First-principles data

With r2SCAN, we obtain for As2 Eu1 Ga1 Si5 Zn1 [P-3m1, trigonal] a formation energy from the elements of -0.4 eV per atom.
With r2SCAN, we obtain for the Ni-In-Ga compound Ni3InGa2 [P6/mmm, hexagonal] a r2SCAN plasma frequency of 4.67 eV, a r2SCAN resistivity of a square wire of width 8 nm at room temperature of 9.7 μΩ·cm, a phonon-limited resistivity at 77 K from the Ziman formula (r2SCAN) of 1.39 μΩ·cm, a Drude mean free time of electrons at room temperature from the r2SCAN functional of 23.9 fs, a r2SCAN phonon-limited TCR at room temperature of 0.365 % per K and a ratio of the largest to the smallest principal resistivity of 6.76.
Calculations on C1 Ca1 N2 Ta2 [P6_3/mmc, hexagonal] with r2SCAN yield a density of 10.42 g/cm3, an energy relative to the most stable decomposition products of -5 meV/atom, an E_coh of 7.06 eV per atom and a N(EF) of 0.16 per eV per atom.
With r2SCAN+rVV10, we obtain for Ge1 Mg2 Se4 [I-42m, tetragonal] an atomic volume of 27 A^3/atom.
With r2SCAN, we obtain for the Pd-Ag-Au compound PdAgAu [I4_1/amd, tetragonal] an atomic volume of 16 A^3/atom.
Calculations on Cl1 F3 Ge1 Zn1 [P2_13, cubic] with HSE06 yield a calculated smallest direct gap of 5.53 eV, a density of 2.72 g/cm3 and an energy relative to the most stable decomposition products of 41 meV/atom.
With r2SCAN+U, we obtain for B1 Cr1 O3 [R-3c, rhombohedral] (remark: the magnetic order is undecided) a total magnetic moment per atom of 0.6 μB per atom.
Calculations on the Li-Pd-Au compound Li4PdAu3 [Im-3m, cubic] with r2SCAN yield a density of 10.50 g/cm3, an energy relative to the most stable decomposition products of 17 meV/atom, an E_coh of 3.09 eV per atom and a N(EF) of 0.19 per eV per atom.
With r2SCAN, we obtain for the copper aluminum tin sulfide Cu13Al2SnS16 [Pmm2, orthorhombic] a density of 4.35 g/cm3, an energy relative to the most stable decomposition products of 4 meV/atom, an E_coh of 3.88 eV per atom and a N(EF) of 0.63 per eV per atom.
With HSE06, we obtain for the copper indium sulfide CuInS2 [P3m1, trigonal] a calculated energy band gap of 1.3 eV. Measurements on CuInS2 (chalcopyrite, I-42d) find a band gap of 1.53 eV (single crystal, 300 K, spectroscopic ellipsometry).
Calculations on B2 NaF with r2SCAN yield a density of 3.20 g/cm3, an energy relative to the most stable decomposition products of 143 meV/atom and an E_coh of 3.79 eV per atom. Experimentally, NaF (NaCl type, Fm-3m) has a cohesive energy of 3.96 eV per atom. Experimentally, NaF (cubic, Fm-3m) has a density of 2.79 g/cm³ (single crystal, 298 K).
With r2SCAN, we obtain for wurtzite CoO [P63mc] a formation energy from the elements of -1.1 eV per atom. As measured, CoO (cubic, Fm-3m) has a formation enthalpy of -239.3 kJ/mol, or -1.24 eV/atom (298 K).
Calculations on the (10-11) face of neodymium copper zinc germanide Nd2Cu3Zn3Ge3 [P-62m, hexagonal] with r2SCAN yield a surface energy σ of 1.2 J m-2.
With Boltzmann equation in r2SCAN, with Se's mass set to 32.1, we obtain for B3 MgSe (temperature: 300, grain: 20, mass of: Se, mass: 32.1) a κl,avg (T = 300 K, grain size 20 nm, BTE/r2SCAN, mass of one species altered) of 7.32 W/m-K.
With r2SCAN, we obtain for As1 Si1 V2 [P-6m2, hexagonal] a density of 5.62 g/cm3, an energy relative to the most stable decomposition products of 206 meV/atom, an E_coh of 4.62 eV per atom and a N(EF) of 0.51 per eV per atom.
Calculations on Ag1 Al1 F5 O1 Tl1 [Imma, orthorhombic] with r2SCAN+rVV10 yield a compression modulus of 40 GPa.
Calculations on the lithium cobalt nickel silicide LiCo3Ni4Si14 [C2/m, monoclinic] with r2SCAN yield an elastic shear modulus of 90 GPa and an E of 231 GPa.
Calculations on the cobalt germanide Co3Ge [P6_3/mmc, hexagonal] with r2SCAN yield a formation energy from the elements of 0.1 eV per atom.
Calculations on Ti3GeO8 [P2] with HSE06 yield a total magnetic moment per atom of 0.0 μB per atom.
Calculations on Ge2 Ir3 Te1 [P2_1/c, monoclinic] with r2SCAN+rVV10 yield a formation energy from the elements of -0.2 eV per atom.
With r2SCAN, we obtain for C3 Hf8 N4 [C2/m, monoclinic] an atomic volume of 13 A^3/atom.
With HSE06, we obtain for the chromium uranium titanium oxide CrUTiO6 [P312, trigonal] (wavelength: 193) a HSE06 refractive index at 193 nm of 2.31 and a HSE06 birefringence at 193 nm of 0.031.
Calculations on Ge4 O9 Sr1 [P321, trigonal] with r2SCAN with the gap of HSE06, with independent particles yield a 193 nm k value of the film of 0.18 and a refractive index n of the film at 193 nm of 2.07.
Calculations on the platinum thorium sulfide Pt2ThS4 [I4_1/a, tetragonal] (gap: HSE06, wavelength: 248, period: 100, width: 30, height: 150) with Meep, on r2SCAN+D4 with the gap of HSE06 yield a wire-grid PER at 248 nm of 46.7 dB and a wire-grid polarizer transmittance at 248 nm of 41 %.